DFT results

YTaO4 [P21, #4]
functional: LDA
remark: doubtful: it includes the strain energy of another functional's geometry
formation energy from the elements: -3.63 eV atom⁻¹
expt.: YTaO4 (M' monoclinic, P2/c): formation enthalpy -2067 kJ/mol (powder, 298 K, oxide melt solution calorimetry with literature oxide enthalpies)

ZrMn2 [Fd-3m, #227]
functional: SCAN
remark: doubtful: it includes the strain energy of another functional's geometry
formation energy from the elements: -0.03 eV atom⁻¹
expt.: ZrMn2 (P63/mmc): formation enthalpy -74.1 kJ/mol, or -0.256 eV/atom (powder, high-temperature direct synthesis calorimetry)

InLi3O2 [Cmme, #67]
functional: r2SCAN
formation energy from the elements: -1.32 eV atom⁻¹

Rb2LuAgI6 [Fm-3m, #225]
functional: PBEsol
formation energy from the elements: -1.33 eV atom⁻¹

Ge7C [Amm2, #38]
functional: r2SCAN
formation energy from the elements: 0.40 eV atom⁻¹

Ni3Hg2Ga [P4/mmm, #123]
functional: PBE
formation energy from the elements: 0.00 eV atom⁻¹

AuIn2Sn2 [I4/mmm]
functional: optB88-vdW
formation energy from the elements: -0.01 eV atom⁻¹

Pb4SSeTe2 [Pm]
functional: LDA
remark: doubtful: it includes the strain energy of another functional's geometry
formation energy from the elements: -0.36 eV atom⁻¹

In2SbAlN4 [I-4]
functional: r2SCAN
formation energy from the elements: -0.10 eV atom⁻¹

Mn3CoAg3O8 [P-1, #2]
functional: PBE+U
formation energy from the elements: -1.37 eV atom⁻¹

Y3AlN4 [P3m1, #156]
functional: PBEsol
formation energy from the elements: -1.43 eV atom⁻¹

BaIrAgIn2 [I4mm, #107]
functional: LAK
remark: doubtful: it includes the strain energy of another functional's geometry
formation energy from the elements: -0.24 eV atom⁻¹

Zn3MgO4 [Cm, #8]
functional: rev-vdW-DF2
formation energy from the elements: -1.53 eV atom⁻¹

CaZnO2 [Cmmm, #65]
functional: LDA
formation energy from the elements: -2.30 eV atom⁻¹

VSi4C5 [Imm2, #44]
functional: r2SCAN
remark: doubtful: it includes the strain energy of another functional's geometry
formation energy from the elements: -0.17 eV atom⁻¹

InGaAl8Sb10 [Cm, #8]
functional: PBE+D3(BJ)
remark: doubtful: it includes the strain energy of another functional's geometry
formation energy from the elements: -0.07 eV atom⁻¹

GaB2PAs2 [P3m1, #156]
functional: LDA
formation energy from the elements: 0.00 eV atom⁻¹

PbGeSi14 [P-42m, #111]
functional: rSCAN
remark: doubtful: it includes the strain energy of another functional's geometry
formation energy from the elements: 0.09 eV atom⁻¹

ScTiN2 [P4/mmm, #123]
functional: r2SCAN
formation energy from the elements: -2.04 eV atom⁻¹

hexagonal Na3Bi [P63/mmc, #194]
functional: LDA
formation energy from the elements: -0.43 eV atom⁻¹
expt.: formation enthalpy -190.5 kJ/mol

CuBi2AlSe5 [P3m1, #156]
functional: PET-OMAD-S (machine-learned potential)
remark: doubtful: it includes the strain energy of another functional's geometry
formation energy from the elements: -0.38 eV atom⁻¹

In2B5P7 [R3m]
functional: PET-OMAD-S (machine-learned potential)
formation energy from the elements: -0.12 eV atom⁻¹

Sr4HgSnS6 [P-3m1, #164]
functional: PBE
formation energy from the elements: -1.48 eV atom⁻¹

Au4InSn [R3]
functional: PBE+D3(BJ)
remark: doubtful: it includes the strain energy of another functional's geometry
formation energy from the elements: -0.09 eV atom⁻¹

Ga8P5As3 [Pm]
functional: SevenNet-l3i5 (machine-learned potential)
formation energy from the elements: -0.38 eV atom⁻¹

Sr3AlN3 [P63/m]
functional: PET-OMat-S (machine-learned potential)
formation energy from the elements: -0.85 eV atom⁻¹

Al4AsPSb2 [Fmm2, #42]
functional: PET-OMat-S (machine-learned potential)
formation energy from the elements: -0.32 eV atom⁻¹

W3MoS4Se4 [P3m1, #156]
functional: LDA
remark: doubtful: it includes the strain energy of another functional's geometry
formation energy from the elements: -0.83 eV atom⁻¹

MgHgZnSe3 [P3m1, #156]
functional: SevenNet-l3i5 (machine-learned potential)
formation energy from the elements: -0.52 eV atom⁻¹

Sn4Se3S5 [Cm, #8]
functional: PET-OMAD-S+D3(BJ) (machine-learned potential)
formation energy from the elements: -0.50 eV atom⁻¹

SbGaPAs [R3m]
functional: PBEsol
formation energy from the elements: 0.09 eV atom⁻¹

ZrSi5N8 [Pm, #6]
functional: PBE
remark: doubtful: it includes the strain energy of another functional's geometry
formation energy from the elements: -1.11 eV atom⁻¹